{"compound": "ZrSe2I2", "space_group": "C2/m", "system": "two-dimensional (2D) nanosheet, 3 monolayers", "method": "DFT-LDA", "ionization potential [eV]": 5.9}
{"compound": "BaRuV2O8", "space_group": "P-3m1", "system": "(10-10) surface plane, slab thickness = 4.8 Å", "method": "HISS", "remark": "doubtful: this k-mesh is coarse for a metal", "ionization potential [eV]": 6.9}
{"compound": "MgZrN2", "space_group": "Pnma", "system": "(001) surface plane, slab thickness = 11.1 Å", "method": "TM", "ionization potential [eV]": 3.6}
{"compound": "Sr2Sn", "space_group": "Pnma", "system": "(001) surface plane, slab thickness = 15.0 Å", "method": "HSEsol", "ionization potential [eV]": 2.7}
{"compound": "InSiTe3", "space_group": "C2/m", "system": "two-dimensional (2D) nanosheet, 2 monolayers", "method": "TM", "ionization potential [eV]": 5.3}
{"compound": "HfZrSSe3", "space_group": "Cm", "system": "sheet, 1 layer", "method": "r2SCAN+rVV10", "ionization potential [eV]": 6.1}
{"compound": "honeycomb lithium iridate", "system": "(010) surface plane, slab thickness = 8.4 Å", "method": "HSE", "remark": "doubtful: this k-mesh is coarse for a metal", "ionization potential [eV]": 6.2}
{"compound": "LaPtSbO6", "space_group": "P312", "system": "(11-20) surface plane, slab thickness = 10.5 Å", "method": "GGA-PBEsol", "ionization potential [eV]": 5.9}
{"compound": "InScO3", "space_group": "R3m", "system": "(11-20) surface plane, slab thickness = 5.1 Å", "method": "r²SCAN", "ionization potential [eV]": 6.2}
{"compound": "MgI2 (magnesium diiodide)", "space_group": "P3m1", "system": "two-dimensional (2D) nanosheet, number of layers: 1", "method": "rVV10", "ionization potential [eV]": 6.5}
{"compound": "W2Mo3S2Se8", "space_group": "Cm", "system": "two-dimensional (2D) nanosheet, number of layers: 1", "method": "r2SCAN+D3(BJ)-ATM", "ionization potential [eV]": 5.5}
{"compound": "Sn2SiGe3", "space_group": "I-4m2", "system": "(100) surface plane, H-capped slab of thickness 4.2 Å", "method": "r²SCAN", "ionization potential [eV]": 4.9}
{"compound": "Cs2KIrF6", "space_group": "Fm-3m", "system": "(110) surface plane, slab thickness = 6.4 Å", "method": "r2SCAN+SOC", "ionization potential [eV]": 3.6}
{"compound": "Ca2LaTaO6", "space_group": "C2/m", "system": "(010) surface plane, slab thickness = 5.9 Å", "method": "HISS", "ionization potential [eV]": 6.5}
{"compound": "Ge4SSe3", "space_group": "P21/m", "system": "sheet, 2 layers", "method": "r2SCAN+rVV10", "ionization potential [eV]": 5.0}
{"compound": "SnBiSbTe4", "space_group": "P2/m", "system": "sheet, 1 layer", "method": "r2SCAN+rVV10", "ionization potential [eV]": 5.0}
{"compound": "K2PuCl6", "space_group": "C2/m", "system": "(001) surface, 12.0 Å film", "method": "LDA+U", "remark": "doubtful: the cells may differ in a second way, such as a distortion that only some of them made, so their differences needn't come from the stated change", "ionization potential [eV]": 7.3}
{"compound": "GaP", "space_group": "P42/mnm", "system": "(001) surface, 7.7 Å film", "lab value": "GaP (F-43m): ionisation energy 6 eV (approximate)", "method": "r²SCAN", "ionization potential [eV]": 5.7}
{"compound": "CdI2 (cadmium diiodide)", "space_group": "R-3m", "system": "two-dimensional (2D) nanosheet, number of layers: 1", "method": "HSE06+D3", "ionization potential [eV]": 7.0}
{"compound": "B-ditantalum pentoxide", "system": "(001) surface plane, slab thickness = 8.0 Å", "method": "rMGGAC", "ionization potential [eV]": 8.8}
{"compound": "SrLaAgSTe2", "space_group": "Cmcm", "system": "(010) surface plane, slab thickness = 14.4 Å", "method": "HISS", "ionization potential [eV]": 4.4}
{"compound": "CsZnAs", "space_group": "P-6m2", "system": "(11-20) surface, 6.3 Å film", "method": "r²SCAN", "ionization potential [eV]": 3.5}
{"compound": "ZrS2 (zirconium disulphide)", "space_group": "P21/m", "system": "(100) surface plane, slab thickness = 19.2 Å", "lab value": "ZrS2 (P-3m1): ionisation energy 6.9 eV (single crystal, (001) face, photoemission threshold)", "method": "HSE", "ionization potential [eV]": 6.6}
{"compound": "YNiO3 (yttrium nickelate)", "space_group": "Pnma", "system": "(100) surface plane, slab thickness = 11.0 Å", "method": "HSE", "ionization potential [eV]": 6.5}